Ba7Ru3Nb4O21 (R3)
functional: DFT (r2SCAN)
volume per atom: 13.4 Å³/atom

CdGaAlSnP4 (I-4, #82)
functional: DFT (r2SCAN)
volume per atom: 22.7 Å³/atom

PtGaO4 (I41md, #109)
functional: DFT (r2SCAN)
volume per atom: 10.4 Å³/atom

Ba3IrO5 (C2/c, #15)
functional: DFT (r2SCAN)
volume per atom: 16.9 Å³/atom

MgTa2N4 (Cm, #8)
functional: DFT (r2SCAN)
volume per atom: 11.7 Å³/atom

IrSiTe (P2/m, #10), spin polarisation off
functional: r2SCAN+rVV10
volume per atom: 20.2 Å³/atom

Cs3MgInSn3 (Pnma, #62)
functional: DFT (r2SCAN)
volume per atom: 46.5 Å³/atom

ScCrF5 (P21/c)
functional: r2SCAN+U
volume per atom: 14.8 Å³/atom

Y2TiVO6 (P21/c)
functional: r2SCAN+U
volume per atom: 11.5 Å³/atom

ordered Mg0.5Hg0.5O (R-3m, #166)
functional: DFT (r2SCAN)
volume per atom: 13.3 Å³/atom

V2ZnSi3 (C2, #5)
functional: DFT (r2SCAN)
volume per atom: 12.8 Å³/atom

Li9Ca2AlNF13 (I4mm, #107)
functional: DFT (r2SCAN)
volume per atom: 9.3 Å³/atom

Co2FeNb3Te6 (P31m, #157)
functional: r2SCAN+rVV10
volume per atom: 23.9 Å³/atom

Cr(BF4)F2 (C2/m, #12)
functional: r2SCAN+U
volume per atom: 12.1 Å³/atom

Ru3Se5F2 (Pca21)
functional: r2SCAN+rVV10
volume per atom: 16.7 Å³/atom

GeS2 (C2/c, #15)
functional: r2SCAN+rVV10
volume per atom: 23.9 Å³/atom
experimental value: GeS2 (I-42d): volume 22.88 Å³/atom (diffraction)

Zr2Zn2Sn (P4/mbm, #127)
functional: DFT (r2SCAN)
volume per atom: 19.1 Å³/atom

Ti7Ru6Os3Sb4 (R3m, #160)
functional: DFT (r2SCAN)
volume per atom: 16.1 Å³/atom

ordered TiP2Te0.5Se5.5 (P1, #1)
functional: r2SCANh
volume per atom: 30.3 Å³/atom

Sn5Si (R-3m, #166)
functional: DFT (r2SCAN)
volume per atom: 25.6 Å³/atom

Zr2Te3F2 (P-1, #2), spin polarisation off
functional: r2SCAN+rVV10
volume per atom: 26.3 Å³/atom

AlPO4 (I-43m, #217)
functional: DFT (r2SCAN)
volume per atom: 20.9 Å³/atom
experimental value: AlPO4 (P3121): volume 12.89 Å³/atom (diffraction)

AuRuO2 (P-1, #2)
functional: DFT (r2SCAN)
volume per atom: 12.5 Å³/atom

Cr2RuS5 (Pmn21, #31)
functional: r2SCAN+rVV10
volume per atom: 16.1 Å³/atom

Sr5GeAs2 (Pnma, #62)
functional: DFT (r2SCAN)
volume per atom: 34.0 Å³/atom

ordered Zr0.25Ti0.75N (Pm-3m, #221)
functional: DFT (r2SCAN)
volume per atom: 10.2 Å³/atom

BaAlSn3 (C2/m, #12)
functional: DFT (r2SCAN)
volume per atom: 31.4 Å³/atom

NaLiLu2(NO3)8 (P1)
functional: hybrid DFT (HSE06)
volume per atom: 16.8 Å³/atom

Y3ScSi3 (Pnma, #62)
functional: DFT (r2SCAN)
volume per atom: 22.4 Å³/atom

NiGaO3 (Ibca, #73)
functional: r2SCAN+U
volume per atom: 9.7 Å³/atom

Ru2O2(SO4) (P42/mbc)
functional: r2SCAN+rVV10
volume per atom: 11.6 Å³/atom

Ru3Ge (P63/mmc, #194)
functional: DFT (r2SCAN)
volume per atom: 13.8 Å³/atom